[GGA-PBEsol] Cd₂MnSeTe₂ (Imm2, orthorhombic), -2% biaxial strain in the (001) plane: longest distance from Mn to its first shell of neighbours = 2.689 Å, strain normal to the (001) plane = 2.951 %
[optB88-vdW] MoS₄W (P6̄m2, hexagonal) (remark: doubtful: it includes the strain energy of another functional's geometry): formation energy = -1.04 eV/atom
[SevenNet-0 (machine-learned potential)] CdHgS₃Zn (P3m1, trigonal), -2.4% biaxial strain in the (0001) plane (remark: without LO-TO splitting): highest zone-center phonon frequency = 307 cm-1
[GGA-PBEsol] Au₄P₄PbSn (Amm2, orthorhombic) (remark: doubtful: it includes the strain energy of another functional's geometry): formation energy = -0.14 eV/atom
[GGA-PBEsol] AlHfN₃Zr (P3m1, trigonal), on the lattice of HfZrCrN3: density of states within about 0.4 eV of the Fermi level = 0.191 states/eV per atom
[GGA-PBE] GeMg₂O₆Ti (R3, rhombohedral): formation energy = -2.46 eV/atom
[GGA-PBE] Ni₇Pd (Pmmm, orthorhombic), -0.75% biaxial strain in the (001) plane: volume = 11.4 Å³/atom
[PET-OMat-S+D3(BJ) (machine-learned potential)] HfO2 (P42/nmc): volume = 11.0 Å³/atom; vs experimental value: HfO2 (P21/c): volume = 11.53 Å³/atom (diffraction)